DFT results

CaGeNi4P2 [P4/mmm] by PET-OMat-S (machine-learned potential) (remark: without LO-TO splitting) -> highest phonon wavenumber at q = 0 (without LO–TO splitting) 339 cm-1
AuCsF6Fr2 [Fm-3m] by DFT-HSE06 (remark: without LO-TO splitting) -> highest phonon wavenumber at q = 0 (without LO–TO splitting) 462 cm-1
Y3Au2In [P4/mmm], -1% biaxial strain in the (100) plane by DFT-PBEsol (remark: without LO-TO splitting) -> highest phonon wavenumber at q = 0 (without LO–TO splitting) 170 cm-1
C5NbTiW3 [P3m1] by DFT-PBEsol (remark: without LO-TO splitting) -> highest phonon wavenumber at q = 0 (without LO–TO splitting) 731 cm-1
AsTeY2 [R-3m] by PET-MAD-S 1.6 (machine-learned potential) (remark: without LO-TO splitting) -> highest phonon wavenumber at q = 0 (without LO–TO splitting) 209 cm-1
Nb6VZn [I4/mmm] by DFT-HSE06 (remark: without LO-TO splitting) -> highest phonon wavenumber at q = 0 (without LO–TO splitting) 249 cm-1
D019 Ir3Mo, -1.2% biaxial strain in the (11-20) plane by DFT-PBEsol (remark: without LO-TO splitting) -> highest phonon wavenumber at q = 0 (without LO–TO splitting) 240 cm-1
magnesium cyanamide [Pnma] by DFT-r2SCAN (remark: without LO-TO splitting) -> highest phonon wavenumber at q = 0 (without LO–TO splitting) 2170 cm-1
AlAsGaIn2Sb3 [P1], +2% biaxial strain in the (001) plane by DFT-PBEsol (remark: without LO-TO splitting) -> highest phonon wavenumber at q = 0 (without LO–TO splitting) 315 cm-1
CuIrMg4 [I422] by DFT-r2SCAN (remark: without LO-TO splitting) -> highest phonon wavenumber at q = 0 (without LO–TO splitting) 300 cm-1
Tl2NaIrF6 [Fm-3m] by DFT-PBEsol (remark: without LO-TO splitting) -> highest phonon wavenumber at q = 0 (without LO–TO splitting) 557 cm-1
O8PbSnSr4 [C2/m], on the lattice of Sr4TiSnO8 by DFT-r2SCAN (remark: without LO-TO splitting) -> highest phonon wavenumber at q = 0 (without LO–TO splitting) 866 cm-1
rutile-type iridium oxide, -2% uniaxial strain along [100] by DFT-r2SCAN (remark: without LO-TO splitting) -> highest phonon wavenumber at q = 0 (without LO–TO splitting) 760 cm-1 [experimental value: unstrained IrO2 (rutile, P42/mnm): highest zone-centre phonon 752 cm⁻¹ (Raman scattering)]
LaNiSn [P4/nmm] by DFT-PBEsol (remark: without LO-TO splitting) -> highest phonon wavenumber at q = 0 (without LO–TO splitting) 202 cm-1
K2RbBiF6 [R3], +2% biaxial strain in the (11-20) plane by DFT-r2SCAN (remark: without LO-TO splitting) -> highest phonon wavenumber at q = 0 (without LO–TO splitting) 423 cm-1
SbTaTi [I4/mmm], +1.8% shear strain between [001] and [110] by SevenNet-0 (machine-learned potential) (remark: without LO-TO splitting) -> highest phonon wavenumber at q = 0 (without LO–TO splitting) 191 cm-1